Simulation summary

[LAK] Nd3Ga3Ge2O10S3 [P-62c]: heat of formation = -2.40 eV per atom
[PBE0] SnF4 [I4/mmm]: volume per atom = 14.0 Å3/atom [experiment: volume 13.01 Å³/atom (diffraction)]
[r2SCAN+D4] filled skutterudite LaRu4P12: volume per atom = 15.4 Å3/atom
[BEEF-vdW, with its ensemble's spread] D024 TiNi3: heat of formation = -0.47 eV per atom [experiment: formation enthalpy -140.3 kJ/mol]
[BEEF-vdW] NaCeP2Se6 [P21/c]: net spin moment = 0.10 Bohr magnetons per atom
[BEEF-vdW] A15 Mo3Ga: heat of formation = -0.14 eV per atom [experiment: formation enthalpy -66.4 kJ/mol (powder, high-temperature direct synthesis calorimetry)]
[rev-vdW-DF2] tetragonal SrC2 [I4/mmm]: heat of formation = -0.06 eV per atom [experiment: formation enthalpy -84.5 kJ/mol, or -0.292 eV/atom (tetragonal, 298 K)]
[HSE06+D3] cubic NiS2 (remark: D3 may have made this false): computed VBM–CBM gap = 2.20 eV [experiment: band gap 0.3 eV (vaesite, 300 K, approximate value)]
[RPBE] Mn2Al3Si3O11(OH)3 [P21/m]: unit-cell edge length a = 8.872 angstrom, b-axis length = 5.870 angstrom, length of lattice vector c = 9.897 angstrom, beta = 109.72 deg
[RPBE] rhombohedral CrBr3 (remark: it relaxed far from the starting structure): volume per atom = 36.4 Å3/atom [experiment: volume 25.74 Å³/atom (diffraction)]
[rVV10, Reuss's bound, as under hydrostatic pressure] CrOCl [Pmmn]: bulk modulus B0 = 35 GPa [experiment: bulk modulus 29 GPa (orthorhombic FeOCl-type layered ambient phase, single crystal, single-crystal x-ray diffraction in diamond anvil cell)]
[B3LYP] V4O7 [P-1]: volume per atom = 10.3 Å3/atom [experiment: volume 9.82 Å³/atom (diffraction)]
[HSE06] Ca2AlTaO6 [P21/c]: computed VBM–CBM gap = 5.91 eV
[revPBE] Sr2SnS3F2 [Pnma]: heat of formation = -2.08 eV per atom
[DD-r2SCANH with spin-orbit coupling] BaV2O6·H2O [P212121], on the r2SCAN structure: computed VBM–CBM gap = 6.21 eV
[vdW-DF3-opt2] wakefieldite (YVO4) (remark: without LO-TO splitting): highest Γ-point phonon frequency = 887 cm-1 [experiment: highest zone-centre phonon 890 cm⁻¹ (spontaneous Raman)]